DFT results

formula & space group & case & lab value & functional & result \\
\hline
Ba2TiO4 & P21/c & - & - & DD-r²SCANH with spin-orbit coupling & computed band gap E$_g$ 7.01 eV \\
ZnFeGaO$_4$ & Imma & gap: own, wavelength: 248, period: 100, width: 30, height: 150 & - & Meep, on r²SCAN with the gap of VASP's r²SCAN & ER of the wire-grid polarizer (WGP) at 248 nm 19.2 dB; WGP transmission T (λ = 248 nm) 52 % \\
Sc$_2$Zr$_3$C$_4$ & C2/m & - & - & r2SCAN & density ρ 5.21 g cm⁻³; energy relative to the most stable decomposition products 16 meV atom⁻¹; cohesive energy 7.02 eV per atom; DOS(E$_F$) 0.27 per eV per atom \\
Mg3V2O8 & R-3m & - & - & r2SCAN & net spin moment 0.00 μ_B/atom \\
La$_2$SeS$_2$ & P$\bar{3}$m1 & - & - & r2SCAN & ΔH$_f$ -2.46 eV per atom \\
epsilon-In$_2$S$_3$ & - & - & In2S3 (I41/amd): bulk modulus = 63 GPa (powder, high-pressure X-ray diffraction) & r2SCAN & bulk modulus B 83 GPa \\
MgBe$_2$S$_3$ & Cc & - & - & HSE06 & computed band gap E$_g$ 4.09 eV \\
Na2Ti6O13 & C2/m & - & - & r²SCAN+rVV10 & bulk modulus B 132 GPa \\
Ru$_3$SnC & Pm$\bar{3}$m & - & - & r2SCAN & bulk modulus B 266 GPa \\
Rb$_2$OsO$_5$(213) slab & I4mm & - & - & r2SCAN & surface formation energy 0.14 J m-2 \\
Nb$_3$B$_4$ & Immm & - & - & r2SCAN & absorption length at 30.4 nm (TDDFT) 7.4 nm; absorption length at 58.4 nm (TDDFT) 7.8 nm; reflectivity at 30.4 nm (TDDFT) 3.14 %; reflectivity at 58.4 nm (TDDFT) 38.1 % \\
Pr$_2$Cu$_2$Sn$_3$ & Cmcm & - & - & r2SCAN & density ρ 7.70 g cm⁻³; energy relative to the most stable decomposition products 19 meV atom⁻¹; DOS(E$_F$) 0.21 per eV per atom \\